Calculated properties

[r2SCAN meta-GGA] TbMgPd in P-62m: volume = 21.6 Å³ per atom
[r2SCAN meta-GGA] Pb2TiOF6 in C2/m: volume = 14.7 Å³ per atom
[r2SCAN meta-GGA] TbIrGa in Pnma: volume = 19.0 Å³ per atom
[HSE06 hybrid DFT] KBaSrYTi4O12 in Amm2: volume = 12.8 Å³ per atom
[r2SCAN+rVV10] ordered Nd2Te0.5Se2.5 in I-4: volume = 27.2 Å³ per atom
[HSE06 hybrid DFT] BeSiAs2 in P21: volume = 18.9 Å³ per atom
[r2SCAN meta-GGA] Ni3SnGe2 in Immm: volume = 14.8 Å³ per atom
[r2SCAN meta-GGA] TiV2Tc3 in Cmmm: volume = 14.0 Å³ per atom
[r2SCAN meta-GGA] Li6Nb2O7 in P-1: volume = 9.8 Å³ per atom
[r2SCAN meta-GGA] PtCu in Fd-3m: volume = 13.7 Å³ per atom
[r2SCAN meta-GGA] NaYSiO4 in Pnma: volume = 13.1 Å³ per atom; vs measured: NaYSiO4 (Pna21): volume 13.04 Å³/atom (diffraction)
[r2SCAN meta-GGA] Li7Ag2Ta15O44 in R3: volume = 12.0 Å³ per atom
[r2SCAN meta-GGA] CuTiSe2 in R3m: volume = 19.5 Å³ per atom
[r2SCAN meta-GGA] MnRu2Ga3 in P4/mmm: volume = 13.8 Å³ per atom
[r2SCAN meta-GGA] NaHg2AlO4 in P2/c: volume = 15.8 Å³ per atom
[r2SCAN meta-GGA] MgIrGe in Pnma: volume = 16.3 Å³ per atom